{"compound": "orthorhombic KHg2", "space_group": "Imma, No. 74", "method": "DFT (r2SCAN)", "volume [Å³/atom]": 31.7, "experiment": "volume 30.55 Å³/atom (diffraction)"}
{"compound": "tetragonal BiSI", "space_group": "P4/nmm, No. 129", "method": "r²SCAN+rVV10", "electron effective mass [m_e]": 0.19}
{"compound": "chalcopyrite CuGaTe2", "space_group": "I-42d", "method": "r²SCAN+rVV10", "calculated Kane energy of the transition across the least direct gap [eV]": 3.16}
{"compound": "zinc-blende InP", "space_group": "F-43m", "system": "temperature: 300, bands: hse06, carriers: electrons, doping: 19", "method": "derived from HSE06 and from r²SCAN's bands fitted to HSE06's (with spin-orbit coupling)", "calculated band gap with spin-orbit coupling [eV]": 1.35, "experiment": "band gap 1.34 eV (zincblende, 300 K)"}
{"compound": "rhombohedral Sr3Ag2Te2", "space_group": "R-3m, No. 166", "method": "DFT (r2SCAN)", "calculated band gap [eV]": 0.00}
{"compound": "rhombohedral LaAlO3", "space_group": "R-3c, No. 167", "method": "DFT (r2SCAN)", "electronic permittivity": 4.40, "lowest optical vibration at Γ [cm⁻¹]": 33, "highest vibration at Γ, with the longitudinal shift [cm⁻¹]": 767, "mean frequency of the polar vibrations [cm⁻¹]": 190, "experiment": "electronic permittivity 4.51 (perovskite, single crystal, FTIR reflectivity with factorized TO-LO fit)"}
{"compound": "trigonal NaGe2HO", "space_group": "P-3m1, No. 164", "method": "r²SCAN+rVV10", "hole mass in the heaviest direction [mₑ]": 29.01, "holes' distance to the next band at their edge [eV]": 0.00, "electrons' least distance to the next band, among the states near their edge [eV]": 0.05, "holes' least distance to the next band, among the states near their edge [eV]": 0.00, "mean electron mass within the layers [mₑ]": 0.07}
{"compound": "orthorhombic V2Mo3Si3", "space_group": "Fmm2, No. 42", "method": "r²SCAN+rVV10", "density [g/cm³]": 7.20, "energy above competing phases [meV/atom]": 25, "cohesive energy [eV/atom]": 5.79, "states at Fermi level [per eV per atom]": 0.65}
{"compound": "rhombohedral RbTaB6O12", "space_group": "R-3, No. 148", "method": "hybrid DFT (HSE06)", "calculated band gap [eV]": 6.54}
{"compound": "orthorhombic CsNaPtP2", "space_group": "Cmcm, No. 63", "method": "r²SCAN+rVV10", "static dielectric constant": 14.1}
{"compound": "tetragonal KMg4As3", "space_group": "P4/mmm, No. 123", "method": "r²SCAN+rVV10", "remark": "without LO-TO splitting", "highest zone-center phonon [cm-1]": 319}
{"compound": "defect chalcopyrite HgGa2S4", "method": "DFT (r2SCAN)", "formation energy [eV/atom]": -0.68}
{"compound": "orthorhombic ZrFeP", "space_group": "Pnma, No. 62", "method": "DFT (r2SCAN)", "largest atomic moment [μB]": 2.31, "magnetisation [T]": 0.00, "size of the spin polarisation at Fermi level [%]": 0.0, "lead of parallel spins over the best other order [meV per magnetic atom]": -73}
{"compound": "In3TaF6", "space_group": "P-1", "system": "wavelength: 633, thickness: 10", "method": "r²SCAN, for the best-conducting or the mean polarisation", "energy of the lowest plasmon for the best-conducting or the mean polarisation [eV]": 4.19}
{"compound": "tetragonal SiS4", "space_group": "I-42d, No. 122", "method": "r²SCAN+rVV10", "magnetic moment [μB/atom]": 0.00}
{"compound": "hexagonal Hf6CoIn2", "space_group": "P-62m, No. 189", "method": "DFT-PBEsol", "logarithmic mean energy of the phonons that couple [meV]": 9.7, "London penetration depth without defects [nm]": 82, "coherence length without defects [nm]": 34, "spread of the superconducting gap over the Fermi surface [%]": 53, "product of λ and the phonons' mean square energy [meV²]": 136}